DFT results

## rocksalt silver chloride
PBE results
a-axis lattice constant: 5.605 Å
ρ: 5.406 g/cm3
average distance from each atom to its closest neighbor: 2.802 Å
shortest nearest-neighbor distance: 2.802 Å
experiment: a = 5.549 Å (chlorargyrite, rock salt, 299 K, X-ray diffraction), density 5.56 g/cm³ (cerargyrite, given as specific gravity)

## ordered InP0.75As0.25 (#166)
PBEsol results
a-axis lattice constant: 3.891 Å
c-axis length: 38.26 Å

## half-Heusler MgCuBi (F-43m), Te substituting for Bi, 1 in 8
PBEsol results
a-axis lattice constant: 6.338 Å
average distance from the impurity site to the 4 nearest atoms: 2.728 Å
relative change in mean atomic volume: 0.167 %

## HfSnSe4, sheet
PBEsol results
a-axis lattice constant: 3.729 Å
lattice constant b: 6.614 Å
average distance from each atom to its closest neighbor: 2.674 Å
z_max − z_min of the atomic positions: 3.171 Å
mean bond length at the Hf site for 6-fold coordination: 2.673 Å

## LaIrP (I41md), Se substituting for P, 1 in 10
PBEsol results
a-axis lattice constant: 4.123 Å
c-axis length: 14.29 Å
average distance from the impurity site to the 3 nearest atoms: 2.556 Å
relative change in mean atomic volume: 0.809 %

## beta-molybdenum digermanide (#139), Bi dopant on a Ge site, site fraction 1/18
PBE results
a-axis lattice constant: 3.360 Å
c-axis length: 8.403 Å
average distance from the impurity site to the 10 nearest atoms: 2.842 Å
relative change in mean atomic volume: 3.020 %

## InScSe3 (#194)
PBEsol results
a-axis lattice constant: 4.307 Å
c-axis length: 16.25 Å

## MnFe3Ni2 (P4/mmm), Cu substituting for Ni, 12.5% Cu
PBEsol results
remark: doubtful
a-axis lattice constant: 2.453 Å
c-axis length: 10.61 Å
average distance from the impurity site to the 12 nearest atoms: 2.489 Å
relative change in mean atomic volume: 0.424 %

## gallium phosphide, In dopant on a Ga site, site fraction 1/16
PBE results
a-axis lattice constant: 5.532 Å
average distance from the impurity site to the 4 nearest atoms: 2.530 Å
relative change in mean atomic volume: 1.564 %

## ordered Sn0.25Si0.25Ge0.5 (#115)
PBEsol results
a-axis lattice constant: 4.109 Å
c-axis length: 5.852 Å

## lead carbonate, film, in (010) orientation,, around 8 Å in thickness
PBEsol results
a-axis lattice constant: 6.067 Å
lattice constant b: 8.480 Å
average distance from each atom to its closest neighbor: 1.520 Å
z_max − z_min of the atomic positions: 7.291 Å

## Hg2AsI (#160), Cl dopant on an I site, site fraction 1/7
LDA results
a-axis lattice constant: 4.426 Å
c-axis length: 22.12 Å
average distance from the impurity site to the 4 nearest atoms: 2.901 Å
relative change in mean atomic volume: -1.422 %

## perovskite barium stannate, Rb dopant on a Ba site, site fraction 1/7
PBEsol results
a-axis lattice constant: 4.137 Å
average distance from the impurity site to the 12 nearest atoms: 2.997 Å
relative change in mean atomic volume: 0.176 %

## Sr6GaN5 (P63/mcm), Ba substituting for Sr, 1 in 12
PBEsol results
a-axis lattice constant: 6.663 Å
c-axis length: 12.97 Å
relative change in mean atomic volume: 1.414 %

## Ge3Si (P-1)
r2SCAN results
a-axis lattice constant: 3.966 Å
lattice constant b: 6.860 Å
c-axis length: 6.867 Å

## Lu3GaO6 (#148)
r2SCAN results
a-axis lattice constant: 9.155 Å
c-axis length: 10.54 Å

## AuCuSn2 (#156), Zn dopant on a Cu site (site 3 of 3), site fraction 1/9
PBEsol results
a-axis lattice constant: 4.247 Å
c-axis length: 15.75 Å
average distance from the impurity site to the 8 nearest atoms: 2.734 Å
relative change in mean atomic volume: 0.767 %

## thallium bismuth telluride (#166), Ca dopant on a Tl site, site fraction 1/7
PBE results
a-axis lattice constant: 4.610 Å
c-axis length: 23.66 Å
average distance from the impurity site to the 6 nearest atoms: 3.304 Å
relative change in mean atomic volume: -0.977 %

## rocksalt barium telluride (#225)
PBEsol results
a-axis lattice constant: 6.943 Å
ρ: 5.258 g/cm3
average distance from each atom to its closest neighbor: 3.472 Å
mean bond length at the Te site for 6-fold coordination: 3.472 Å
experiment: a = 6.99 Å (powder, X-ray diffraction), density 5.13 g/cm³ (298 K)

## NbZrCN (P4/mmm)
PBEsol results
a-axis lattice constant: 3.176 Å
c-axis length: 4.533 Å

## InGaAlN3 (#156), Si dopant on an Al site, site fraction 1/4
PBEsol results
a-axis lattice constant: 3.251 Å
c-axis length: 8.104 Å
average distance from the impurity site to the 4 nearest atoms: 1.826 Å
relative change in mean atomic volume: -0.073 %

## wurtzite InN (P63mc), Cd substituting for In, 5.56% Cd
PBEsol results
a-axis lattice constant: 3.539 Å
c-axis length: 5.730 Å
average distance from the impurity site to the 4 nearest atoms: 2.234 Å
relative change in mean atomic volume: 0.265 %

## MoSi2, (100) film, about 8 Å thick
PBEsol results
a-axis lattice constant: 3.192 Å
lattice constant b: 7.824 Å
average distance from each atom to its closest neighbor: 2.545 Å
z_max − z_min of the atomic positions: 6.247 Å

## Mn2FeSi (#225)
PBEsol results
remark: not the ground state
a-axis lattice constant: 5.533 Å